{"formula": "perovskite CdTiO3", "sg": "Pnma, #62", "xc": "DFT-r2SCAN", "volume [Å³/atom]": 11.0, "measured": "CdTiO3 (Pna21): volume = 11.03 Å³/atom (diffraction)"}
{"formula": "cubic LaFeO3", "xc": "HISS", "highest spin magnetic moment among all atomic sites [μ_B]": 4.215, "measured": "LaFeO3 (Pnma): ordered moment = 4.6 μB (for Fe)"}
{"formula": "HfV2Ta6C6", "sg": "Immm", "case": "-2.4% biaxial strain in the (010) plane", "xc": "DFT-r2SCAN", "maximum distance from Hf to its first-shell neighbors [Å]": 2.196, "(010) out-of-plane strain [%]": 2.032}
{"formula": "trigonal Mo2TiSiC4", "sg": "P3m1, #156", "xc": "PET-MAD-S 1.6 (machine-learned potential)", "Hill-averaged shear modulus GH [GPa]": 64.21, "polycrystalline Young's modulus (Hill) [GPa]": 173.5, "stiffness matrix element C11 [GPa]": 280.9, "stiffness matrix element C12 [GPa]": 118.5, "stiffness matrix element C13 [GPa]": 163.6, "stiffness matrix element C33 [GPa]": 309.1}
{"formula": "trigonal RbFeO6I", "sg": "P312, #149", "case": "at 5 GPa", "xc": "DFT-HSE06", "computed Eg [eV]": 3.14}
{"formula": "monoclinic HfTaTi2O8", "sg": "C2/m, #12", "xc": "DFT-PBEsol", "ΔHf [eV/atom]": -3.17}
{"formula": "rhombohedral ScAlO3", "sg": "R-3c, #167", "xc": "WC", "volume [Å³/atom]": 9.5, "measured": "ScAlO3 (Pnma): volume = 9.30 Å³/atom (diffraction)"}
{"formula": "tetragonal Al2SbBi", "sg": "P-4m2, #115", "xc": "PET-OMAD-S (machine-learned potential)", "stiffness matrix element C44 [GPa]": 33.45, "Poisson's ratio νH in the Hill approximation": 0.263, "longitudinal wave velocity of the polycrystalline aggregate [km/s]": 3.960, "transverse sound velocity vt of the polycrystalline aggregate [km/s]": 2.244, "θD from elastic constants [K]": 237.8}
{"formula": "tetragonal CaTiIrAl", "sg": "P4/nmm, #129", "xc": "PET-OMat-S (machine-learned potential)", "lowest zone-centre optic mode frequency (negative when imaginary) [cm^-1]": -45.39}
{"formula": "CaIn5O8", "sg": "F-43m", "case": "at 10 GPa", "xc": "DFT-r2SCAN", "computed Eg [eV]": 0.00}
{"formula": "cubic MnPd2Au", "sg": "Fm-3m, #225", "xc": "DFT (LDA)", "volume [Å³/atom]": 14.7}
{"formula": "monoclinic PtZrSe3Te", "sg": "Pm, #6", "xc": "rev-vdW-DF2", "volume [Å³/atom]": 23.9}